{"formula": "InAgAuPd", "sg": "F-43m, cubic", "case": "(111) in-plane biaxial strain of +1.5%", "xc": "MACE-MPA-0 (machine-learned potential)", "energy relative to the unstrained cell [meV/atom]": 4.411, "mean in-plane stress, positive in tension [GPa]": 2.545}
{"formula": "TiSnSSe3", "case": "sheet, +1% uniaxial strain along a shortest lattice vector", "xc": "DFT (r2SCAN)", "lattice constant a [Å]": 3.684, "lattice constant b [Å]": 6.454, "mean distance to the nearest neighbour [Å]": 2.543, "height between the outermost atoms [Å]": 3.096, "shortest distance from S to its first shell of neighbours [Å]": 2.404, "longest distance from S to its first shell of neighbours [Å]": 2.601}
{"formula": "WIr3O8", "sg": "R-3", "case": "+1.2% biaxial strain in the (0001) plane", "xc": "DFT (PBEsol)", "density of states within about 0.4 eV of the Fermi level [states/eV per atom]": 0.303, "energy relative to the unstrained cell [meV/atom]": 3.876, "mean in-plane stress, positive in tension [GPa]": 5.083}
{"formula": "Ti3Co3GeSi2", "sg": "P-62m", "case": "+1% uniaxial strain along [1-100]", "xc": "DFT (PBE)", "mean transverse strain [%]": -0.287}
{"formula": "CoRh", "sg": "P-6m2, hexagonal", "xc": "vdW-DF", "remark": "without LO-TO splitting", "top optical phonon [cm⁻¹]": 233}
{"formula": "RuCrCN", "sg": "P63mc", "case": "at 2.5 GPa", "xc": "MACE-MPA-0 (machine-learned potential)", "volume [Å³ per atom]": 9}
{"formula": "MoNbN2", "sg": "P-6m2, hexagonal", "xc": "DFT (r2SCAN)", "density of states within about 0.2 eV of the Fermi level [states/eV per atom]": 0.393}
{"formula": "dinickel germanide", "sg": "Pnma, orthorhombic", "case": "(100) in-plane biaxial strain of -1%", "xc": "PET-OMat-S (machine-learned potential)", "volume [Å³ per atom]": 12}
{"formula": "molybdenum(VI) oxide", "case": "2D slab", "xc": "DFT (PBEsol)", "electron affinity [eV]": 6.6}
{"formula": "Pt8GeSi7", "sg": "Pm", "case": "-1% uniaxial strain along [001]", "xc": "SevenNet-l3i5 (machine-learned potential)", "volume [Å³ per atom]": 16}
{"formula": "LuSi2TaO8", "sg": "I-4m2", "case": "on the lattice of LaSi2TaO8", "xc": "MACE-MPA-0 (machine-learned potential)", "lowest optical phonon at the zone centre (negative if imaginary) [cm⁻¹]": 120.3}
{"formula": "Sn2PbBaO6", "sg": "Amm2, orthorhombic", "xc": "PBE0", "calculated smallest direct gap [eV]": 3.633}
{"formula": "CrScGe2", "sg": "Cmcm, orthorhombic", "xc": "PET-OMat-S (machine-learned potential)", "remark": "without LO-TO splitting", "top optical phonon [cm⁻¹]": 394}
{"formula": "CoHfSi4", "sg": "Amm2, orthorhombic", "xc": "MACE-MPA-0 (machine-learned potential)", "energy of formation [eV per atom]": -0.2}
{"formula": "Ga6CuIr", "sg": "P-6m2, hexagonal", "xc": "PET-OMat-S (machine-learned potential)", "energy of formation [eV per atom]": -0.1}
{"formula": "rutile germania", "sg": "P42/mnm, tetragonal", "lab value": "band gap 4.6 eV (rutile, single crystal, spectroscopic ellipsometry)", "xc": "GW (G₀W₀@PBE)", "calculated band gap [eV]": 3.1}
{"formula": "willemite-II silicon nitride", "lab value": "Si3N4 (P63/m): volume 10.39 Å³/atom (150 K, diffraction)", "xc": "WC", "volume [Å³ per atom]": 10}
{"formula": "Nb2LiKSe4", "sg": "P-3m1, trigonal", "case": "+1% strain applied along the [11-20] axis", "xc": "DFT (PBEsol)", "mean transverse strain [%]": -0.233}
{"formula": "Sn2SSe3", "sg": "P-6m2, hexagonal", "xc": "PBE+D3(BJ)", "remark": "doubtful: it relaxed to a cell whose proportions differ from the given one's by over 8%", "volume [Å³ per atom]": 24}
{"formula": "MnFeP2S6", "case": "sheet", "xc": "optB86b-vdW", "density of states within about 0.2 eV of the Fermi level [states/eV per atom]": 0.777, "spin polarisation near the Fermi level [%]": 3.41, "largest spin moment on one atom [μB]": 3.864}
{"formula": "SnO2", "case": "sheet", "xc": "DFT (PBEsol)", "ionization potential [eV]": 8.4}
{"formula": "ZnSc2SiO6", "sg": "P21/c, monoclinic", "case": "shear strain of +0.75% between the [100] and [010] directions", "xc": "HSEsol", "calculated smallest direct gap [eV]": 6.281}
{"formula": "Y6ScInN8", "sg": "C2/m", "case": "+4.5% uniaxial strain along [100]", "xc": "DFT (r2SCAN)", "lattice constant a [Å]": 23.24, "lattice constant b [Å]": 3.387, "lattice constant c [Å]": 5.894, "density [g/cm³]": 5.796, "mean distance to the nearest neighbour [Å]": 2.406, "shortest distance from Y to its first shell of neighbours [Å]": 2.402}
{"formula": "Sr2Zr2OSe5", "sg": "Amm2", "case": "at 4.5 GPa", "xc": "DFT (PBE)", "lattice constant a [Å]": 6.092, "lattice constant b [Å]": 6.986, "lattice constant c [Å]": 11.41, "density [g/cm³]": 5.258, "mean distance to the nearest neighbour [Å]": 2.584, "shortest distance from Sr to its first shell of neighbours [Å]": 3.190}